Within HSE06@PBE, O6Pb2SnZr [#87] (pressure: 8 GPa) is found to have a calculated direct band gap of 3.434 eV.

Within LDA, BaSe3V [#194] (spin-paired calculation) (remark: doubtful: it includes the strain energy of another functional's geometry) is found to have an energy relative to the solution obtained from ferromagnetic initial spins of 9.64 meV per V atom.

Within PW91, Ga3Hf3In2 [#187] is found to have an electronic DOS in a window of about ±0.2 eV centered on the Fermi energy of 0.582 states/eV per atom.

Within PBE+D3(BJ), ordered WS1.75Se0.25 [#6] (under uniaxial strain of +1% in the [010] direction) is found to have a calculated direct band gap of 1.393 eV.

Within PBE, C4HfV3 [#12] (using the HfTi3C4 cell parameters) is found to have an electronic DOS in a window of about ±0.2 eV centered on the Fermi energy of 0.577 states/eV per atom.

Within PET-OMat-S (machine-learned potential), O5PbS2 [#14] (under biaxial strain of +3% in the (001) plane) is found to have a volume of 18.4 Å^3/atom.

Within PBE, BaZn2 [#74] is found to have a maximum first-shell bond length around barium of 4.562 Å.

Within revTPSS, Ba2TiRuO6 [Pmm2] (remark: doubtful: it includes the strain energy of another functional's geometry) is found to have a formation energy per atom of -2.45 eV per atom.

Within r²SCAN, CSi4Sn3 [#6] is found to have a volume of 22.0 Å^3/atom.

Within PBEsol, rock salt OSr [#225] is found to have a volume of 16.8 Å^3/atom. In experiments on it, the volume is 17.18 Å³/atom (diffraction).

ordered Sn1.5Ge1.5N4 [#174] (under uniaxial strain of +2% in the [1-100] direction) was studied in PBEsol (remark: doubtful), where its hole effective mass (harmonic mean over directions) equals 1.700 m_0.

Within PBE, ordered BiIn0.5Ga0.5O3 [#187] is found to have a bulk modulus B0 of 134 GPa.

Within PBE, ordered PbZr0.5Ti0.5O3 [#123] is found to have a density ρ of 7.977 g cm⁻³, a mean NN distance of 2.173 Å, a lattice parameter a of 5.743 Å and a unit-cell edge length c of 4.099 Å.

Within PBE+D3(BJ), Ba2Cl8PbSn [#99] is found to have an average electron effective mass of 0.60 m_0.

AlCa2NbO6 [#123] was studied in PBEsol (remark: doubtful: it includes the strain energy of another functional's geometry), where its formation energy per atom equals -3.01 eV per atom.

NbO6Pb2Sb [#38] was studied in MACE-MPA-0 (machine-learned potential) (remark: without LO-TO splitting), where its highest optical phonon frequency at Γ equals 774 cm⁻¹.

Within PBE0@PBE, Cd4SeTe5Zn2 [#25] is found to have a calculated direct band gap of 2.216 eV.

Within LDA, Ruddlesden-Popper O4Sr2Ti [#139] (+2% uniaxial deformation along [100], cell otherwise fixed) is found to have a calculated direct band gap of 2.122 eV.

Fe2MnNi9 [#123] (under biaxial strain of -0.5% in the (001) plane) was studied in WC, where its electronic DOS in a window of about ±0.4 eV centered on the Fermi energy equals 0.789 states/eV per atom, its spin polarisation near the Fermi level equals -34.80 % and its maximum atom-resolved spin moment equals 3.271 μB.

AsLi6NbO8 [#3] (under uniaxial strain of +2% in the [010] direction) was studied in PBEsol, where its maximum first-shell bond length around lithium equals 2.529 Å and its average transverse strain equals -0.467 %.

Within PBEsol, MnSi [#221] is found to have a formation energy per atom of -0.43 eV per atom. Experiment gives MnSi (P213) a formation enthalpy of -60.2 kJ/mol.

Within GW (G0W0@PBEsol), MgF2 [Pa-3] (at 5 GPa) is found to have a calculated direct band gap of 11.57 eV. As measured, MgF2 (P42/mnm) at ambient pressure has a band gap of 12.0 eV.

Within PBEsol, CuO3Sn [#155] is found to have a density ρ of 6.781 g cm⁻³, a mean NN distance of 2.032 Å, a lattice parameter a of 5.231 Å, a unit-cell edge length c of 14.28 Å and an avg. NN distance at the Cu site (6 neighbors) of 2.114 Å.

Within PBE+D3(BJ), NbS4Sn [#164] (remark: without LO-TO splitting) is found to have a highest optical phonon frequency at Γ of 376 cm⁻¹.

Within GFN1-xTB (tight binding), C6PbSi5 [#157] (remark: without LO-TO splitting) is found to have a highest optical phonon frequency at Γ of 803 cm⁻¹.

Within PBE, Co7Mo3Ti3 [#160] (under biaxial strain of +0.75% in the (11-20) plane) is found to have an electronic DOS in a window of about ±0.4 eV centered on the Fermi energy of 1.216 states/eV per atom.

BF4InS [#216] was studied in PBEsol (remark: doubtful), where its lowest Γ-point phonon frequency excluding acoustic modes (imaginary reported as negative) equals -55.45 cm⁻¹.

Within HSE06@PBE, Al2BaO6Sn [#155] (pressure: 6 GPa) is found to have a calculated E_gap of 1.64 eV.

Within MACE-MPA-0 (machine-learned potential), SrPbHf2S6 [Amm2] is found to have a bulk modulus B0 of 53 GPa.

Within PBE, Br4Cs3La3Si2 [#9] is found to have a density ρ of 3.925 g cm⁻³, a mean NN distance of 3.150 Å, a lattice parameter a of 9.712 Å, a lattice parameter b of 14.08 Å, a unit-cell edge length c of 15.24 Å and a β (conventional cell) of 104.8 °.

B2FeNi [#31] (under uniaxial strain of +1.5% in the [100] direction) was studied in PBE, where its lattice parameter a equals 3.118 Å, its lattice parameter b equals 5.155 Å, its unit-cell edge length c equals 3.954 Å, its density ρ equals 7.114 g cm⁻³, its mean NN distance equals 1.972 Å and its shortest Ni–neighbor distance in the first coordination shell equals 2.127 Å.

Within PBEsol, a 2D sheet of InSe (uniaxially strained by +2% along a shortest lattice vector) is found to have an electron affinity χ of 3.83 eV.